{"formula": "intermetallic Ti2Rh", "sg": "I4/mmm, #139", "case": "biaxial ε_∥ = -2.4%, (001) plane", "xc": "PET-OMAD-S (machine-learned potential)", "volume [A^3/atom]": 15}
{"formula": "strontium hafnium oxide Sr2HfO4", "sg": "Pbam, #55", "case": "biaxial ε_∥ = -1.5%, (001) plane", "xc": "PBEsol", "volume [A^3/atom]": 14}
{"formula": "NiAgAl2", "sg": "Fm-3m", "xc": "HSE06", "volume [A^3/atom]": 14}
{"formula": "cadmium beryllium selenide Cd3BeSe4", "sg": "R3m, #160", "xc": "PET-OMat-S (machine-learned potential)", "volume [A^3/atom]": 27}
{"formula": "CaTlAlS4", "sg": "Cmcm", "xc": "r2SCAN", "volume [A^3/atom]": 25}
{"formula": "CdSnGeZnO4", "sg": "Pm, #6", "xc": "PBEsol", "volume [A^3/atom]": 14}
{"formula": "Cd2STe", "sg": "Pmn21", "case": "at 1.5 GPa", "xc": "r2SCAN", "volume [A^3/atom]": 29}
{"formula": "hcp Ag", "sg": "P63/mmc", "xc": "HSE06", "volume [A^3/atom]": 18, "observed": "volume 17.81 Å³/atom (diffraction)"}
{"formula": "SrCu2SiSe4", "sg": "I-42m, #121", "xc": "HSE06", "volume [A^3/atom]": 23}
{"formula": "Al3GaTe2SeS", "sg": "Cm, #8", "xc": "r2SCAN+D3(BJ)", "volume [A^3/atom]": 28}
{"formula": "AgSnBi", "sg": "F-43m", "xc": "r2SCAN", "volume [A^3/atom]": 27}
{"formula": "Ga2TeSSe", "sg": "Cc, #9", "xc": "PBEsol", "volume [A^3/atom]": 28}